Calculated properties

monoclinic InGaP2 [No. 8] / DFT-PBE / hole mass (harmonic mean over directions): 0.178 m_e
Sr2HgB2O6 [R-3m] / DFT-PBEsol (remark: doubtful) / hole mass (harmonic mean over directions): 1.262 m_e
tetragonal HfZr2TiO8 [No. 121], +0.8% strain applied along the [001] axis / DFT-r2SCAN / hole mass (harmonic mean over directions): 1.732 m_e
cubic rubidium germanium iodide, lattice parameters set to CsGeI3 values / DFT-PBEsol (remark: doubtful: the gap is so narrow that the bands may be inverted) / hole mass (harmonic mean over directions): 0.028 m_e
rhombohedral Zn3InScO6 [No. 160] / DFT (LDA) / hole mass (harmonic mean over directions): 1.477 m_e
trigonal In2GaAlN4 [No. 156], -1.2% strain applied along the [0001] axis / DFT-PBEsol / hole mass (harmonic mean over directions): 0.300 m_e / energy relative to the unstrained cell: 1.604 meV/atom / uniaxial stress, positive in tension: -3.113 GPa
tetragonal AlGa2N3 [No. 119] / DFT-r2SCAN / hole mass (harmonic mean over directions): 0.526 m_e
rhombohedral BaCaF4 [No. 166] / DFT-PBE (remark: doubtful) / hole mass (harmonic mean over directions): 5.334 m_e
tetragonal Ba3In2O6 [No. 139], biaxial ε_∥ = -0.8%, (100) plane / DFT-PBEsol (remark: doubtful) / hole mass (harmonic mean over directions): 0.923 m_e
In3SbS2Se4 [Cm] / PBE+D3(BJ) / hole mass (harmonic mean over directions): 0.550 m_e
NaBr [Fm-3m], on the lattice of AgBr / DFT-r2SCAN / hole mass (harmonic mean over directions): 0.967 m_e / shear modulus (Hill average): 16.88 GPa / Young's modulus (Hill average): 43.19 GPa / elastic constant C11: 71.79 GPa / elastic constant C12: 13.03 GPa [experimental value: unstrained NaBr (Fm-3m): Young's modulus 29 GPa, C11 39.7 GPa (300 K); unstrained NaBr (cubic, Fm-3m): shear modulus 11 GPa (293 K, polycrystalline average calculated from single-crystal elastic data); unstrained NaBr (rock-salt, Fm-3m): C12 9.7 GPa (single crystal, 293 K)]
hexagonal AlB5P6 [No. 189] / PBE+D3(BJ) / hole mass (harmonic mean over directions): 0.398 m_e